Computed values

- Ge3Si [P3m1]: HSE06@PBE calculated widest gap near the Fermi level 0.792 eV, calculated gap between filled and empty levels 0.792 eV
- stishovite (SiO2) [P42/mnm]: HSE06@PBE calculated widest gap near the Fermi level 7.701 eV, calculated gap between filled and empty levels 7.701 eV; vs lab value: optical gap = 8.75 eV (single crystal, 290 K, optical absorption threshold)